{"formula": "BaCo3Ni2", "sg": "P6/mmm", "case": "with the lattice vectors of BaRh3Ni2", "xc": "r2SCAN", "computed band gap [eV]": 0.00}
{"formula": "PbCd3SeTe3", "sg": "Pmm2", "case": "under biaxial strain of +1% in the (001) plane", "xc": "PET-OMat-S (machine-learned potential)", "energy relative to the unstrained cell [meV/atom]": 0.550, "mean in-plane stress, positive in tension [GPa]": 0.238}
{"formula": "K3AsS4", "sg": "I-43m", "xc": "MN12-SX", "computed band gap [eV]": 3.33}
{"formula": "Mg4Au3Pb", "sg": "R-3m", "xc": "PBEsol", "formation energy [eV per atom]": -0.43}
{"formula": "C12H12N2Te2", "sg": "P-1", "case": "at 2 GPa", "xc": "rVV10", "volume [Å³ per atom]": 10.1, "experiment": "C12H12N2Te2 (P-1) at ambient pressure: volume = 11.63 Å³/atom (93 K, diffraction)"}
{"formula": "PdZn2Al", "sg": "P63/mmc", "xc": "PET-OMat-S (machine-learned potential)", "shear modulus (Hill average) [GPa]": 43.46, "Young's modulus (Hill average) [GPa]": 114.5, "elastic constant C11 [GPa]": 189.7, "elastic constant C12 [GPa]": 86.44, "elastic constant C13 [GPa]": 54.82, "elastic constant C33 [GPa]": 173.1}
{"formula": "TlAgCdS2", "sg": "P2/c", "xc": "PET-OMAD-S (machine-learned potential)", "volume [Å³ per atom]": 24.8}
{"formula": "elpasolite cesium sodium scandium chloride", "case": "under biaxial strain of +2% in the (001) plane", "xc": "rSCAN", "computed band gap [eV]": 4.36}
{"formula": "MgTa2Pt4Zn", "sg": "R-3m", "case": "on the lattice of MgHf2Pt4Zn", "xc": "r2SCAN+SOC", "computed band gap [eV]": 0.00}
{"formula": "Hf4MgC2As", "sg": "P-6m2", "case": "-0.8% strain applied along the [0001] axis", "xc": "r2SCAN", "volume [Å³ per atom]": 16.9}
{"formula": "V6PdGa", "sg": "Pm-3", "xc": "TM", "remark": "doubtful: the cell isn't fully relaxed", "formation energy [eV per atom]": -0.19}
{"formula": "Y2CuInO5", "sg": "P3m1", "xc": "revTPSS", "remark": "doubtful: it includes the strain energy of another functional's geometry", "formation energy [eV per atom]": -2.22}
{"formula": "Ni3AuSn2", "sg": "P6/mmm", "case": "ordering with P6/mmm symmetry, 33% of pairs unlike", "xc": "HSE06", "remark": "doubtful: it includes the strain energy of another functional's geometry", "formation energy [eV per atom]": -0.14}
{"formula": "Hg2Y3", "sg": "P4/mmm", "case": "at p = 6 GPa", "xc": "LDA", "computed band gap [eV]": 0.00}
{"formula": "NaInAs", "sg": "P-1", "xc": "optB88-vdW", "remark": "doubtful: it includes the strain energy of another functional's geometry", "formation energy [eV per atom]": -0.35}
{"formula": "Lu (lutecium)", "sg": "P63/mmc", "case": "+1.5% strain applied along the [11-20] axis", "xc": "WC", "density of states within about 0.2 eV of the Fermi level [states/eV per atom]": 1.726, "mean Fermi velocity [10⁵ m/s]": 2.917}